DFT results

With DFT (r2SCAN), we obtain for cubic Mg6GaO8 (Fm-3m, No. 225) a magnetization M of 0.07 μB/atom.
Calculations on monoclinic Ni5Ru2(100) (C2/c, No. 15) with DFT (r2SCAN) yield a vacuum work function of 4.36 eV.
With hybrid DFT (HSE06), we obtain for orthorhombic CaPbTi2O6 (Pmc2_1, No. 26) a magnetization M of 0.00 μB/atom.
With Meep, on r2SCAN+rVV10, we obtain for hexagonal La4Pd3Te (P6_3/mmc, No. 194) a wire-grid extinction ratio (ER) at λ = 365 nm of 23.2 dB and a pass-axis transmittance of the wire grid at 365 nm of 65 %.
With the tool for HSE06 with many-body dispersion, we obtain for triclinic PdTeCl2 (P-1, No. 2) (scheme: MBD-FI, parts: layers) an exfoliation energy per unit area from dispersion-uncorrected HSE06 of -3.6 meV/Å².
Calculations on cubic CoIn2Ga6 (Fm-3m, No. 225) with DFT (r2SCAN) yield an E_f of 0.07 eV atom⁻¹.
With DFT (r2SCAN), we obtain for the (112) surface of Rh2TaGa (I4/mmm) a surface energy of 1.95 J m⁻².
With DFT (r2SCAN), we obtain for the (10-10) surface of Co2Al (P-3m1) a surface energy of 2.46 J m⁻².
With r2SCAN+rVV10, we obtain for monoclinic Al2Sn2O7 (C2/c, No. 15) a magnetization M of 0.00 μB/atom.
With r2SCAN, from the Fermi surface, we obtain for TlTi3Te6 (P-3m1) an average Drude plasma frequency of 2.46 eV.
With r2SCAN+rVV10, we obtain for rhombohedral BiScTe3(01-18) (R3m, No. 160) a surface energy of 0.47 J m⁻².
Calculations on Y2IrGe (P21/m) with the bands' velocities (r2SCAN, with PBEsol's spin-orbit correction) yield a plasma energy ħω_p calculated with r2SCAN, including any SOC shift of 2.52 eV.
Calculations on cubic In3GaO6 (Ia-3, No. 206) with hybrid DFT (HSE06) yield a theoretical minimum direct band gap of 2.87 eV, a theoretical energy gap including spin-orbit interaction of 2.79 eV, a ρ of 6.94 g/cm^3 and a decomposition energy ΔE_d (compound minus competing phases) of 45 meV atom⁻¹.
With perturbation theory (r2SCAN), we obtain for orthorhombic PbBi2S4 (Pnma, No. 62) an electronic dielectric constant supplied to AMSET of 12.2.
Calculations on monoclinic Sn5Se4 (P2_1/c, No. 14) with hybrid DFT (HSE06) yield a theoretical E_g of 0.35 eV.
Calculations on tetragonal BeCdGe2P4 (I-4, No. 82) with r2SCANh yield a theoretical E_g of 1.77 eV.
With HSE06 with spin-orbit coupling, we obtain for rhombohedral Ba2TeI2 (R-3m, No. 166) an E_inv (HSE06, negative for inverted bands) of 3.46 eV, an E_g (HSE06+SOC) of 3.04 eV and a topologically nontrivial band gap calculated with HSE06 of 0.00 eV.
Calculations on Sc5Ru3 (P63/mcm) with DFT (r2SCAN) yield a ρ of 5.82 g/cm^3, a decomposition energy ΔE_d (compound minus competing phases) of 93 meV atom⁻¹, a cohesive energy per atom of 5.33 eV atom⁻¹ and a N(E_F) of 0.67 per eV per atom.
Calculations on cristobalite-type boron arsenate with r2SCAN+rVV10 yield a bulk elastic modulus of 60 GPa. Experimentally, it has a bulk modulus of 49 GPa (powder, high-pressure X-ray diffraction).
With r2SCAN+rVV10, we obtain for Cu2BeSnTe4 (I-4) a r2SCAN phonon thermal conductivity in the a direction at room temperature from Boltzmann transport theory of 9.79 W/(m K), a r2SCAN lattice thermal conductivity κ_L in the b direction at room temperature from the phonon Boltzmann equation of 9.79 W/(m K), a c-axis κ_lat at room temperature from first-principles Boltzmann transport (r²SCAN) of 8.34 W/(m K), a phonon mean-free-path at a normalised accumulated thermal conductivity of 0.5 at room temperature (Peierls–Boltzmann equation, r²SCAN) of 130.7 nm, a mean κ_lat at room temperature with no phonon–isotope scattering (r2SCAN phonon BTE) of 9.56 W/(m K) and a four-phonon scattering fraction for heat-carrying modes at room temperature from the Boltzmann transport equation with r2SCAN of 14.1 %.
Calculations on wurtzite CdTe (P63mc) with r2SCAN+rVV10 yield a ρ of 5.75 g/cm^3, a decomposition energy ΔE_d (compound minus competing phases) of -285 meV atom⁻¹ and a cohesive energy per atom of 2.43 eV atom⁻¹. Measurements on it find a density of 5.9 g/cm³ (wurtzite, 300 K). Measurements on CdTe (F-43m) find a cohesive energy of 2.2 eV per atom.
With a fit to the RPA's screening (on r2SCAN's bands), we obtain for wolframite-type ScTaO4 (P2/c) a reciprocal screening length of 1.45 Å⁻¹.
With r2SCAN+rVV10, we obtain for orthorhombic CaNi3Zn2 (Cmmm, No. 65) a volume of 14.3 Å^3/atom.
With DFT (r2SCAN), we obtain for orthorhombic Ba2PdSn6 (Amm2, No. 38) a shear modulus G of 24 GPa and an E-modulus of 60 GPa.